K3BiO4 (P-1): calculated and measured properties

Volume: calculated: r²SCAN+rVV10 18.47 Å³/atom; DFT (r2SCAN) 18.94 Å³/atom; PET-OMat-S (machine-learned potential) 20.02 Å³/atom; DFT (PBE) 19.94 Å³/atom; DFT (PBEsol) 18.85 Å³/atom | expt.: 18.71 Å³/atom (diffraction)